Calculated properties

Calculations on La4HfTi3O14 in R-3m (biaxial ε∥ = -1.2%, (0001) plane) with PBEsol yield a computed minimum direct energy gap of 2.958 eV.
Calculations on KLiH2O2 in Pm (biaxial ε∥ = -1%, (100) plane) with HSE06@PBE yield a computed energy gap of 4.8 eV.
Calculations on HfGe2SiO8 in Pmmm with SevenNet-l3i5 (machine-learned potential) (remark: without LO-TO splitting) yield an ω_max(Γ) of 865 cm⁻¹.
With SevenNet-l3i5 (machine-learned potential), we obtain for PtCuAl5 in Cm (remark: without LO-TO splitting) an ω_max(Γ) of 362 cm⁻¹.
With PET-OMAD-S (machine-learned potential), we obtain for AuSn4 in Ccce (+2.4% strain along the [001] axis, no transverse cell relaxation) a strain energy of 3.760 meV/atom and a σ_uniaxial (tensile > 0) of 1.947 GPa.
Calculations on WMo3Se8 in Pmm2 with GFN1-xTB (tight binding) (remark: doubtful: it relaxed to a cell whose proportions differ from the given one's by over 8%) yield an atomic volume of 20 Å3/atom.
With r2SCAN, we obtain for Zn2As2O7 in C2/m (-1% biaxial strain in the (010) plane) a cell parameter a of 6.584 Å, a lattice constant b of 8.585 Å, a unit-cell edge length c of 4.759 Å, a crystallographic density Dx of 5.003 g/cm³, an average nearest-neighbour interatomic distance of 1.749 Å and a minimum first-shell distance around O of 1.683 Å.
Calculations on BaAl2HfO6 in P4/mmm with MACE-MPA-0 (machine-learned potential) (remark: without LO-TO splitting) yield an ω_max(Γ) of 842 cm⁻¹.
With PBE0, we obtain for NaAgO in F-43m (biaxial ε∥ = -2%, (001) plane) a computed energy gap of 0.8 eV.
Calculations on AlBN2 in P3m1 (biaxial ε∥ = -3%, (0001) plane) with WC yield an atomic volume of 8 Å3/atom.
With GFN1-xTB (tight binding), we obtain for ordered Ge0.3Si0.7 in Cm (remark: without LO-TO splitting) an ω_max(Γ) of 443 cm⁻¹. Experiment gives Ge0.3Si0.7 (alloy, Fd-3m) a highest zone-centre phonon of 499 cm⁻¹ (film, Raman).
Calculations on SrHfSb2Te2 in P4mm (biaxial ε∥ = -2.25%, (100) plane) with PBEsol yield a minimum optical phonon frequency ω_min at the Γ point (imaginary modes negative) of 49.70 cm⁻¹.
Calculations on ordered NbSe0.25Te1.75 in Pm with r²SCAN+rVV10 yield a density of states within about 0.4 eV of the Fermi energy of 0.497 states/eV per atom.
Calculations on a sheet of SnNiBr4 with HSE03 yield an electron affinity of 4.2 eV.
Calculations on Ni2GaBi in Pmn21 (+1.5% strain along the [001] axis, no transverse cell relaxation) with PBE yield a density of states within about 0.2 eV of the Fermi energy of 0.623 states/eV per atom, a strain energy of 1.474 meV/atom and a σ_uniaxial (tensile > 0) of 1.954 GPa.
Calculations on potassium hexafluoroantimonate in P42/mcm with revTPSS (remark: doubtful) yield a direction-averaged hole mass mh (harmonic mean) of 6.512 m0.
With PBE, we obtain for Co3NiSi4 in R3 a density of states within about 0.2 eV of the Fermi energy of 0.408 states/eV per atom.
Calculations on Zr4Cu4HgGe in Cmmm (biaxial ε∥ = +0.5%, (010) plane) with PBEsol yield a maximum first-shell Zr–neighbour separation r_max of 3.240 Å and a (010) out-of-plane strain of -0.449 %.
With PBEsol, we obtain for SnSi3C2Ge2 in Amm2 (P = 1.5 GPa) an atomic volume of 16 Å3/atom.
With LDA, we obtain for a sheet of gallium telluride a direction-averaged hole mass mh (harmonic mean) of 0.323 m0.
With vdW-DF-C09, we obtain for MnCo7 in P4/mmm (remark: doubtful: it includes the strain energy of another functional's geometry) an enthalpy of formation of 0.1 eV/atom.
With PBEsol, we obtain for K2PbCuI6 in Fm-3m (remark: doubtful) a density of states within about 0.2 eV of the Fermi energy of 0.289 states/eV per atom.
Calculations on ordered In0.4Ga0.6N in R3m ([1-100]–[11-20] shear strain: +3%) with PET-MAD-S 1.6 (machine-learned potential) yield a strain energy of 3.318 meV/atom and a shear stress τ of 2.719 GPa.
With PBE+D3(BJ), we obtain for ordered InSe0.75S0.25 in P3m1 a direction-averaged hole mass mh (harmonic mean) of 0.153 m0, a Hill shear modulus of 14.51 GPa, a Hill-averaged Young's modulus of 37.01 GPa, a single-crystal elastic constant C11 of 64.66 GPa and a single-crystal elastic constant C12 of 21.38 GPa.
Calculations on niobium pentoxide in I4/mmm with PBEsol yield an atomic volume of 19 Å3/atom. When Nb2O5 (C2/c) is measured, the volume is 11.91 Å³/atom (diffraction).
Calculations on Sn4S5Se3 in Cm (Cm order with 46% unlike pairs) with PBE+D3(BJ) yield an enthalpy of formation of -0.5 eV/atom.
With LDA, we obtain for ZrSiC2 in P3m1 (biaxial ε∥ = +1.6%, (0001) plane) a computed energy gap of 0.9 eV.
With PBEsol, we obtain for ordered Hg0.5Zn0.5Te in R-3m an atomic volume of 25 Å3/atom.
Calculations on Ag3Co in Imm2 with LDA yield a magnetic moment per atom of 0.4 μB/atom.
With r²SCAN+D4, we obtain for lanthanum gallate in Imma (biaxial ε∥ = +0.75%, (010) plane) a computed minimum direct energy gap of 4.325 eV. In experiments on unstrained LaGaO3 (Pnma), the band gap is 4.4 eV.
With PBEsol, we obtain for AgAl in P3m1 a crystallographic density Dx of 6.859 g/cm³, an average nearest-neighbour interatomic distance of 2.720 Å, a cell parameter a of 2.925 Å, a unit-cell edge length c of 8.813 Å and a mean bond length between the Ag site and its 12 nearest neighbours of 2.865 Å.
Calculations on InGaO3 in R3c (biaxial ε∥ = -0.8%, (11-20) plane) with PET-MAD-S 1.6 (machine-learned potential) yield a strain energy of 1.325 meV/atom and an avg. in-plane stress (+ = tension) of -2.495 GPa.